Simulation summary

## ordered Ta0.5Nb0.5C (P4/mmm), [110] axis strained by +1.5%, remaining dimensions unchanged
r²SCAN results
mean distance to the nearest neighbour: 2.237 Å
shortest distance from C to its first shell of neighbours: 2.237 Å
longest distance from C to its first shell of neighbours: 2.271 Å

## ZrTaC2 (R-3m), [0001] axis strained uniaxially by -1.2%
GGA-PBEsol results
mean transverse strain: 0.298 %

## BiSbTe2 (P3m1), +2.4% biaxial strain in the (0001) plane
PBE+D3(BJ) results
volume: 33 Å³/atom

## IrPt2NiSi4 (Pm)
MACE-MPA-0 (machine-learned potential) results
shear modulus (Hill average): 78.70 GPa
Young's modulus (Hill average): 206.5 GPa

## ordered Y3Sc0.5In0.5N4 (C2/m), biaxial ε_∥ = -1%, (001) plane
PET-OMat-S (machine-learned potential) results
energy relative to the unstrained cell: 3.119 meV/atom
mean in-plane stress, positive in tension: -3.589 GPa

## ZrMo3Si4 (Pmm2)
GGA-PBE results
remark: doubtful
density of states within about 0.2 eV of the Fermi level: 0.509 states/eV per atom

## ordered Sc0.6Al0.4N (Immm)
MACE-MPA-0 (machine-learned potential) results
remark: without LO-TO splitting
highest zone-center phonon: 668 cm-1

## GeFe2O4 (Fd-3m), spin polarisation off
GGA-PBEsol results
energy relative to the ferromagnetic start: 651.5 meV per Fe atom

## LuNbO4 (P-4m2)
HSE03 results
computed band gap: 2.7 eV

## Ta4VN5 (P-6m2), +0.8% biaxial strain in the (0001) plane
SCAN results
computed band gap: 0.0 eV

## Sc5GaN6 (P4/mmm), biaxial ε_∥ = -1%, (001) plane
MACE-MPA-0+D3(BJ) (machine-learned potential) results
volume: 11 Å³/atom

## VWN2 (Pmm2), -1.6% uniaxial strain along [001]
LAK results
volume: 9 Å³/atom

## Nb8CN7 (C2/m), [100] axis strained by +1%, remaining dimensions unchanged
r²SCAN results
computed band gap: 0.0 eV

## Mn2CoPdGe2 (P-6m2)
GGA-PBEsol results
density: 8.969 g/cm³
mean distance to the nearest neighbour: 2.428 Å
lattice constant a: 4.149 Å
lattice constant c: 5.222 Å
mean distance from the Pd site to its 11 nearest neighbours: 2.632 Å

## AuZn2 (Fm-3m)
PET-MAD-S 1.6 (machine-learned potential) results
elastic constant C11: 82.56 GPa
elastic constant C12: 81.75 GPa
elastic constant C44: -6.33 GPa

## InI (Cmcm)
GW (G0W0 from PBE) results
computed band gap: 2.0 eV

## TaNbP2 (P-6m2), +0.75% biaxial strain in the (0001) plane
PET-OMat-S (machine-learned potential) results
volume: 16 Å³/atom

## Fe2InO4 (R-3m)
GGA-PBEsol results
computed band gap: 0.0 eV

## CrPCl, 2D sheet, in-plane uniaxial ε = +3%, ⊥ shortest lattice translation
WC results
largest spin moment on one atom: 2.371 μB
energy relative to the unstrained cell: 4.996 meV/atom
uniaxial stress, positive in tension: 1.547 N/m

## rutile SnO2 (P42/mnm)
r²SCAN results
volume: 12 Å³/atom
observed: volume = 11.92 Å³/atom (diffraction)

## Na2HCl (R-3m), (0001) in-plane biaxial strain of +3%, no out-of-plane cell relaxation
GGA-PBEsol results
lowest optical phonon at the zone centre (negative if imaginary): 117.3 cm⁻¹
mean electronic relative permittivity: 2.829
long-wavelength refractive index (mean over directions): 1.682
birefringence (extraordinary less ordinary index): -0.039

## ScBPAs (R3m)
GGA-PBEsol results
lowest optical phonon at the zone centre (negative if imaginary): 19.09 cm⁻¹

## In4AlN3As2 (R3m)
revPBE results
remark: doubtful
density of states within about 0.2 eV of the Fermi level: 0.165 states/eV per atom

## PdPt3Te4 (Cm), +1% biaxial strain in the (010) plane
PBE+D3(BJ) results
volume: 22 Å³/atom